Tm2TeS2 [Pnma, orthorhombic], NM calculation; r2SCAN+rVV10; volume per atom: 23 Å³/atom
Sr3Ge2O7 [I4/mmm, tetragonal]; r²SCAN; volume per atom: 12 Å³/atom
cubic zirconium monoboride; r²SCAN; volume per atom: 15 Å³/atom
Ca5In2Sb6 [Pbam, orthorhombic]; r²SCAN; volume per atom: 31 Å³/atom
wurtzite-derived Mg2SbN3; HSE; volume per atom: 13 Å³/atom
Cr2MnFeAl2 [P4mm, tetragonal]; r²SCAN; volume per atom: 14 Å³/atom
K2Al2Sb2O7 [P-3m1, trigonal]; r²SCAN; volume per atom: 17 Å³/atom [observed: volume = 17.00 Å³/atom (293 K, diffraction)]
CuAl2-type Zr2Fe; r²SCAN; volume per atom: 19 Å³/atom [observed: volume = 19.01 Å³/atom (diffraction)]
LaPdIn5 [P4/mmm, tetragonal]; r2SCAN+rVV10; volume per atom: 24 Å³/atom
Tl2Se2S [P21/c, monoclinic]; r2SCAN+rVV10; volume per atom: 29 Å³/atom
RbC3O3 [C2/m]; r2SCAN+rVV10; volume per atom: 13 Å³/atom [observed: volume = 13.95 Å³/atom (223 K, diffraction)]
MgSnSb2 [I-42d]; HSE; volume per atom: 35 Å³/atom
Pt2SnTe3 [P-3m1]; r2SCAN+rVV10; volume per atom: 25 Å³/atom
CuBS2 [I-42d]; r2SCAN+rVV10; volume per atom: 14 Å³/atom
ScTiAs [I4/mmm, tetragonal]; r²SCAN; volume per atom: 18 Å³/atom
GaPSe2S2 [P222]; HSE06+D3; volume per atom: 26 Å³/atom
nickel germanide [Pm-3m, cubic]; r²SCAN; volume per atom: 13 Å³/atom [observed: NiGe (Pnma): volume = 13.40 Å³/atom (diffraction)]
L12 CrNi3; r²SCAN; volume per atom: 11 Å³/atom
rock-salt cadmium selenide; r2SCAN+rVV10; volume per atom: 23 Å³/atom [observed: CdSe (P63mc): volume = 28.05 Å³/atom (diffraction)]
Y4TeSe3 [P63/mmc, hexagonal]; r²SCAN; volume per atom: 25 Å³/atom
La5Nb2O12 [C2/m]; r²SCAN; volume per atom: 16 Å³/atom
Zr8C2O [C2/m, monoclinic]; r2SCAN+rVV10; volume per atom: 18 Å³/atom
Fe2InO4 [C2/m]; r²SCAN; volume per atom: 12 Å³/atom
Ba3CaZn2 [P4mm, tetragonal]; GGA-PBEsol; volume per atom: 37 Å³/atom